r²SCAN run on CuAl (R-3m), (10-11) surface plane, 4.8 Å film (remark: doubtful) finished: density of states within about 0.2 eV of the Fermi level = 0.455 states/eV per atom
PET-OMat-S (machine-learned potential) run on GaScZr5Te2 (Amm2) finished: volume = 21.9 Å³/atom
optB86b-vdW run on HfCoNiSi2 (C2/m) finished: density of states within about 0.4 eV of the Fermi level = 0.626 states/eV per atom
HSE run on alpha-Si3N4 (P31c), carbon replacing nitrogen (site 2 of 4), 1 in 16 finished: theoretical widest gap near the Fermi level = 3.790 eV, theoretical gap between filled and empty levels = 0.000 eV; vs expt.: undoped Si3N4 (P31c): optical gap = 5.6 eV (powder, diffuse reflectance edge)
LDA run on ordered TiSi0.5Ge0.5 (C2/m), (010) surface plane, 5.4 Å film finished: density of states within about 0.2 eV of the Fermi level = 0.970 states/eV per atom
PET-OMat-S (machine-learned potential) run on ordered Al0.5In0.5P (P-4m2) finished: elastic Debye temperature = 374.6 K
GGA-PBEsol run on LiAg2 (P2/m), (001) surface, 6.9 Å film finished: surface energy = 0.91 J/m2
r²SCAN+D3(BJ) run on ordered Hf0.5Ti0.5Te2, neutral hafnium vacancy in a sheet, 36-atom cell finished: theoretical gap between filled and empty levels = 0.000 eV
PET-OMat-S (machine-learned potential) run on AlGa2In2As5 (Cm) finished: shear modulus (Hill average) = 31.95 GPa, Young's modulus (Hill average) = 80.39 GPa, Poisson's ratio (Hill average) = 0.258, Vickers hardness (empirical estimate) = 4.825 GPa, longitudinal speed of sound in a polycrystal = 4.457 km/s, transverse speed of sound in a polycrystal = 2.545 km/s
LDA run on vacancy-ordered double perovskite SnCs2I6 finished: formation energy = -1.31 eV/atom
PBE+D3(BJ) run on TiHfSe2Te2 (P3m1) finished: lattice constant a = 3.680 Å, lattice constant c = 12.57 Å
SevenNet-l3i5+D3(BJ) (machine-learned potential) run on ZnSiN2 (R3m), (11-20) surface, 4.5 Å film finished: surface energy = 1.74 J/m2
LDA run on Zr3Si5C8 (P-4) finished: lattice constant a = 4.646 Å, lattice constant c = 8.943 Å
PBE+D3(BJ) run on ordered In0.75Ga0.25Te (P3m1), lead replacing indium (site 2 of 3), 1 in 12 (remark: doubtful: the moment doesn't fit the electron count, so bands are partly filled on this k-mesh) finished: net spin moment of the cell = 0.557 μB, largest spin moment on one atom = 0.075 μB
vdW-DF-C09 run on rock salt MnO, (001) surface plane, 8.7 Å film (remark: not the ground state; doubtful: it includes the strain energy of another functional's geometry) finished: surface energy = 1.00 J/m2
GGA-PBE run on zinc blende Si0.5Ge0.5 finished: lattice constant a = 5.613 Å
GGA-PBEsol run on Ag3Mg (I4/mmm) finished: formation energy = -0.18 eV/atom
WC run on Ga2InP3 (Imm2), (010) surface plane, 5.9 Å film finished: ionization energy = 5.36 eV
r²SCAN+D3(BJ) run on Zr2Ti3N5 (R-3m), Sn substituting for Ti (site 1 of 2), 1 in 12 finished: density of states within about 0.4 eV of the Fermi level = 0.393 states/eV per atom
LDA run on Fe4CrTi3S8 (P-3m1) finished: net magnetic moment = 0.73 μB/atom
GGA-PBE run on ZrBaO3 (I4/mcm) finished: volume = 15.1 Å³/atom; vs expt.: ZrBaO3 (Pm-3m): volume = 14.73 Å³/atom (diffraction)
rev-vdW-DF2 run on NbTaCS2, free-standing 2D crystal finished: density of states within about 0.4 eV of the Fermi level = 0.283 states/eV per atom
r²SCAN run on fluorite-type CoSi2 (Fm-3m), (110) surface, 9.4 Å film finished: work function = 4.95 eV; vs expt.: CoSi2 (Fm-3m): work function = 4.55 eV (polycrystal)
GGA-PBEsol run on diamond cubic Si (Fd-3m), (111) surface plane, 12.6 Å film, hydrogen-capped finished: ionization energy = 4.73 eV
GGA-PBE run on B1 YSb, (001) surface plane, 9.3 Å film finished: density of states within about 0.2 eV of the Fermi level = 0.121 states/eV per atom
GGA-PBEsol run on GaAgSeS (I212121) finished: volume = 22.5 Å³/atom
GGA-PBEsol run on Zr2Hf2Te4Se3S, free-standing 2D crystal finished: work function = 5.10 eV
GGA-PBEsol run on chalcopyrite CuGaSe2 (I-42d) finished: volume = 21.5 Å³/atom; vs expt.: volume = 21.76 Å³/atom (293 K, diffraction)
GGA-PBEsol run on GeTe, antimony replacing germanium in a sheet, 5.56% Sb finished: work function = 3.60 eV
SCAN run on AlGa5As6 (C222), neutral arsenic vacancy (next to 4 Ga), 24-atom cell, from the pure elements (remark: doubtful: it includes the strain energy of another functional's geometry) finished: formation energy = 3.64 eV
r²SCAN run on ZrGeO4, (001) slab, about 10 Å thick, with Se for the outermost O finished: electron affinity = 4.44 eV
GGA-PBE run on wurtzite InP (P63mc), (10-10) surface plane, 10.9 Å film finished: surface energy = 0.50 J/m2; vs expt.: InP (F-43m): surface energy = 0.86 J/m² (single crystal, (110) face, indentation bend fracture)